First-principles data

At the r2SCAN+U level, orthorhombic Ni2MnO4 [#74] shows a volume of 9.7 Å3/atom.
According to r2SCAN+rVV10, triclinic Cu4SnO4 [#1] has a volume of 11.0 Å3/atom.
At the r2SCAN level, Sr3LaWN5 [P2/c] shows a volume of 18.0 Å3/atom.
According to r2SCAN+rVV10, Sc2Ge2Te5 [P-3m1] has a volume of 29.1 Å3/atom.
According to r2SCAN, Ti5W3In2 [P4/mmm] has a volume of 17.2 Å3/atom.
At the r2SCAN level, hexagonal TiCrC2 [#194] shows a volume of 9.1 Å3/atom.
According to r2SCAN+U+rVV10, orthorhombic MgMnSiO4 [#62] has a volume of 11.0 Å3/atom.
According to r2SCAN, orthorhombic Mn2TiO7 [#20] has a volume of 11.2 Å3/atom.
According to r2SCAN, cubic Rb2LuIrO6 [#225] has a volume of 14.0 Å3/atom.
At the r2SCANh level, Ni3(PO4)2 [R-3m] shows a volume of 9.5 Å3/atom. Measurements on Ni3(PO4)2 (P21/c) find a volume of 10.65 Å³/atom (diffraction).
At the r2SCAN level, monoclinic Sr8Ru4WTeO24 [#10] shows a volume of 12.8 Å3/atom.
At the r2SCAN level, SrW5Si3 [Pmma] (no spin) shows a volume of 17.8 Å3/atom.
According to r2SCAN+rVV10, MoNi3As3 [Pmmn] has a volume of 13.8 Å3/atom.
At the r2SCAN level, PtAgC [P-3] shows a volume of 12.8 Å3/atom.
According to PBEsol, trigonal CuMg4Mo6N12 [#149] has a volume of 9.9 Å3/atom.
At the r2SCAN level, orthorhombic Ta2N3 [#71] shows a volume of 12.0 Å3/atom.
According to r2SCAN, Pt3Ge7Ru4O21 [Cmc21] (no spin) has a volume of 10.1 Å3/atom.
According to r2SCAN, tetragonal Zr2Zn2Sn [#127] has a volume of 19.1 Å3/atom.
According to r2SCAN, orthorhombic HfOH2 [#59] has a volume of 7.9 Å3/atom.
According to r2SCAN, trigonal Th2N2Se [#164] has a volume of 20.3 Å3/atom.
At the r2SCAN+rVV10 level, trigonal Cu3In2Sb4 [#143] shows a volume of 25.7 Å3/atom.
According to r2SCAN+U, orthorhombic InVO3 [#73] has a volume of 11.8 Å3/atom.
At the r2SCAN level, cubic Be2P [#225] shows a volume of 11.5 Å3/atom.
At the HSE06 level, tetragonal CuFe2O4 shows a volume of 10.6 Å3/atom.